Benchmark for K7SrGd2B15O30 (R32)

Volume: calculated: r²SCAN 14.09 Å³/atom | expt.: 13.99 Å³/atom (296 K, diffraction)